DFT results

tetragonal Sr₂BaGe₃O₉ (P4/mmm), +1.5% (110) biaxial strain | rigid-ion Morse (force field) | strain energy 6.467 meV/atom | average of the two in-plane principal stresses (tension taken as positive) 5.883 GPa
orthorhombic MoW₂NbTe₈ (Pmm2) | PET-OMat-S (machine-learned potential) (remark: doubtful: it includes the strain energy of another functional's geometry) | formation energy from the elements -0.22 eV per atom
tetragonal Li₄NH (I4₁/a), +2% biaxial (100) strain at constant perpendicular cell length | GGA-PBEsol | mean distance to the closest neighbouring atom 1.948 Å | shortest bond length from Li to its first coordination sphere 1.934 Å | distance from Li to its farthest first-shell neighbor 2.191 Å
tetragonal ZnMgO₂ (P4/mmm) | GGA-PBE (remark: without LO-TO splitting) | highest phonon wavenumber at q = 0 (without LO–TO splitting) 482 cm^-1
NaHZnP2O7 (P-1), +1.5% uniaxial strain along [100] | SevenNet-l3i5 (machine-learned potential) | atomic volume 11.4 Å³ per atom; vs measured: unstrained NaHZnP2O7 (P-1): volume = 10.75 Å³/atom (diffraction)
hexagonal NbVN₂ (P6₃/mmc) | AM05 | calculated energy band gap 0.00 eV
Li8SnO6 (P63cm) | r²SCAN | calculated minimum direct band gap 3.022 eV
Si2N2O (Cmc21), -4.5% biaxial strain in the (010) plane, other dimensions held | PBE0@PBE | calculated energy band gap 8.01 eV
monoclinic Mo₇W (P2/m) | EAM (force field) | atomic volume 15.7 Å³ per atom
cubic TiP (Fm3̄m) | GGA-PBE | bulk elastic modulus 137 GPa
VFeS2F2 (Pmm2) | rev-vdW-DF2 | distance from S to its farthest first-shell neighbor 2.352 Å
monoclinic B₄N₃P (Cm), +1.5% (001) biaxial strain | PET-OMat-S (machine-learned potential) | atomic volume 7.5 Å³ per atom
monoclinic CuAl (P2₁/m), -1% (010) biaxial strain | PET-MAD-S 1.6 (machine-learned potential) | strain energy 1.390 meV/atom | average of the two in-plane principal stresses (tension taken as positive) -1.690 GPa
fcc Pt | RPBE | C44 60.04 GPa | Poisson's ratio (Voigt–Reuss–Hill average) 0.397 | longitudinal sound speed in the polycrystalline material 3.808 km/s | transverse acoustic velocity v_T in polycrystalline form 1.577 km/s | Debye temperature from elastic constants 211.3 K; vs measured: C44 = 77 GPa (extrapolated to 0 K), Poisson's ratio = 0.38 (293 K), longitudinal speed of sound = 4080 m/s, or 4.08 km/s (fcc, 293 K), transverse speed of sound = 1730 m/s (293 K), Debye temperature = 225 K (fcc, 298 K)
ScIn2GaO6 (R3) | GGA-PBE | electron band mass 0.28 m_0
monoclinic Cr₂CuSe₂O₁₀ (C2/m) | r²SCAN | largest local magnetic moment (spin contribution) 2.600 Bohr magnetons
LiGe (Immm) | SCAN | calculated energy band gap 0.00 eV
beta-AlLi (Fd3̄m) | r²SCAN | near-Fermi-level density of states (DOS, window half-width ≈ 0.2 eV) 0.124 states/eV per atom
In4Al2Sb3As3 (Pmm2) | PET-OMAD-S (machine-learned potential) | G_VRH 23.54 GPa | VRH Young's modulus 61.04 GPa
InBiGaAlSb4 (Aem2) | r²SCAN | formation energy from the elements -0.05 eV per atom
rhombohedral GaInSeTe (R3m) | r2SCAN+D3(BJ) (remark: doubtful: it includes the strain energy of another functional's geometry) | formation energy from the elements -0.48 eV per atom
NaCl-type ScSe | LDA (remark: doubtful: it includes the strain energy of another functional's geometry) | formation energy from the elements -1.73 eV per atom
LiBaP (P-62m), +0.8% biaxial strain in the (0001) plane | MACE-MPA-0 (machine-learned potential) | lowest zone-centre optic mode frequency (negative when imaginary) 64.02 cm^-1
cubic InTi₃N₄ (Pm3̄m) | GGA-PBE | near-Fermi-level density of states (DOS, window half-width ≈ 0.2 eV) 0.481 states/eV per atom | G_VRH 139.0 GPa | VRH Young's modulus 349.0 GPa | C11 425.6 GPa | C12 143.4 GPa | C44 137.7 GPa
trigonal SiGe (P3m1), -1% uniaxial strain parallel to [0001] | GFN1-xTB (tight binding) | atomic volume 22.9 Å³ per atom
Ge3SiO8 (R-3), +2.4% biaxial strain in the (0001) plane | GGA-PBEsol (remark: without LO-TO splitting) | highest phonon wavenumber at q = 0 (without LO–TO splitting) 709 cm^-1
Ru5Co (P-6m2), on the lattice of Ru5Ir | GGA-PBE | magnetic moment 0.22 Bohr magnetons per atom
wurtzite BeTe (P63mc), +1.5% biaxial strain in the (0001) plane | GFN1-xTB (tight binding) | atomic volume 22.0 Å³ per atom
hexagonal WSe₃ (P6/mmm) | PET-OMAD-S (machine-learned potential) | bulk elastic modulus 63 GPa
InAl5P2As4 (Pmm2), -1.2% biaxial strain in the (010) plane | HSE06@PBE | calculated minimum direct band gap 1.874 eV
tetragonal ZrHfN₂ (P4/mmm), -0.8% (001) biaxial strain | GGA-PBEsol | atomic volume 11.4 Å³ per atom
Li4In2SbAs (P4/mmm) | GGA-PBEsol (remark: doubtful) | near-Fermi-level density of states (DOS, window half-width ≈ 0.2 eV) 0.243 states/eV per atom